First-principles data

According to GGA-PBEsol, dolomite CaMgC2O6 (space group R-3, No. 148) (under 8 GPa) has a change in volume of -7.122 %. At the GGA-PBEsol level, Ruddlesden-Popper Ba2SnO4 shows a lowest optical phonon at the zone centre (negative if imaginary) of 86.70 cm⁻¹, a mean lattice thermal conductivity at 300 K of 4.530 W/(m K), a lattice thermal conductivity across the c axis at 300 K of 4.842 W/(m K), a lattice thermal conductivity along the c axis at 300 K of 3.906 W/(m K) and a mean lattice thermal conductivity at 300 K with a single isotope of each element of 4.549 W/(m K). According to Stillinger-Weber (force field), zinc-blende CdTe has a volume of 34.0 Å³/atom. In the lab, it shows a volume of 34.01 Å³/atom (diffraction). At the HSE06@PBE level, Sr2ZnN2 (space group I4/mmm, No. 139) (+2.25% (001) biaxial strain) shows a calculated smallest direct gap of 1.778 eV.